Ge₂Sn₃ZnO₆ (P4mm, #99); DFT-HSE06; computed smallest direct gap 1.661 eV
PdFeS₂ (P6̄m2, #187); DFT-r2SCAN; density of states within about 0.2 eV of the Fermi level 0.552 states/eV per atom; mean Fermi velocity 3.858 10⁵ m/s; spin polarisation near the Fermi level 30.24 %; shear modulus (Hill average) 42.41 GPa; Young's modulus (Hill average) 110.7 GPa; elastic constant C11 121.7 GPa
SnHgLi₂S₂Te₂ (C2, #5); PBEsol+D3 (remark: doubtful: it includes the strain energy of another functional's geometry); energy relative to the Fmm2 order -8.431 meV/atom
NiBaO₂ (Cmcm, #63); DFT-r2SCAN (remark: doubtful); hole mass (harmonic mean over directions) 1.273 m_e
C₇H₉NO₂S (P1, #1), under an applied pressure of 2 GPa; r²SCAN+rVV10 (remark: doubtful); hole mass (harmonic mean over directions) 2.527 m_e
cubic perovskite strontium ferrate(IV); SCAN; magnetic moment 0.79 μB per atom; vs measured: saturation moment per atom 0.7 μB (in a saturating field, 4 K, pulsed-field magnetization along [111])
InAgCdMgS₄ (Cm, #8), applied [001]–[010] shear of +1.8%; DFT-HSE06; computed band gap 1.56 eV
Sn₂AuNi₃ (P6/mmm, #191); PET-OMat-S (machine-learned potential); bulk modulus 123 GPa
UNi5 (F-43m), +4.5% biaxial strain in the (111) plane; BEEF-vdW; energy relative to the unstrained cell 42.71 meV/atom; mean in-plane stress, positive in tension 10.81 GPa
Pd₅Ti₃ (P4/mmm, #123), under an applied pressure of 20 GPa; r²SCAN+SOC; density of states within about 0.2 eV of the Fermi level 0.578 states/eV per atom
WZn7 (Fm-3m); HSEsol; volume 14.2 Å³ per atom
Zr₂SrBaAs₄O₁₆ (C2/m, #12), applied [010]–[001] shear of +1.2%; DFT-r2SCAN (remark: doubtful: the differences between the cells may be largely numerical noise or rounding); electron effective mass 0.98 electron masses
Mg₄CaSr₃O₈ (Pm, #6); DFT-r2SCAN; mean distance from the Mg site to its 4 nearest neighbours 2.060 Å
bct indium metal; DFT-PBEsol; volume 25.5 Å³ per atom; vs measured: volume 26.02 Å³/atom (diffraction)
MoNb2WSe8 (Pmm2); GFN1-xTB (tight binding); volume 18.5 Å³ per atom
Li₄H₁₆PN₃C₄O₁₂ (P1, #1); rVV10 (remark: doubtful: it relaxed to a cell whose proportions differ from the given one's by over 8%); volume 9.1 Å³ per atom
Bi₂Sc₆SbTe₃ (C2/m, #12), under biaxial strain of -3% in the (001) plane; DFT-r2SCAN; lattice constant a 7.062 Å; lattice constant b 12.20 Å; lattice constant c 7.436 Å; density 6.516 g/cm³; mean distance to the nearest neighbour 2.903 Å; shortest distance from Bi to its first shell of neighbours 2.935 Å
Cu₃Se₂ (R32, #155), under an applied pressure of 16 GPa; DFT-r2SCAN; volume 14.6 Å³ per atom; vs measured: Cu3Se2 (P-421m) at ambient pressure: volume 17.54 Å³/atom (diffraction)
Sn₂Pt₃NiLa₄ (Cm, #8), under biaxial strain of -1% in the (010) plane; DFT-r2SCAN; density of states within about 0.2 eV of the Fermi level 0.676 states/eV per atom; energy relative to the unstrained cell 1.895 meV/atom; mean in-plane stress, positive in tension -1.128 GPa
CoNi5In2 (I4/mmm); DFT-r2SCAN; magnetic moment 0.38 μB per atom
Cu₂Mg₂Ca₃P₄ (P3̄m1, #164); DFT-HSE06; computed band gap 1.02 eV
BiCdZnNaKSb (P3m1, #156); DFT-HSE06 (remark: doubtful: it includes the strain energy of another functional's geometry); formation energy -0.35 eV per atom
Ni2CuZn (Fm-3m); DFT-HSE06; volume 11.4 Å³ per atom
In₂Cu₅ (Cccm, #66); WC; density of states within about 0.4 eV of the Fermi level 0.312 states/eV per atom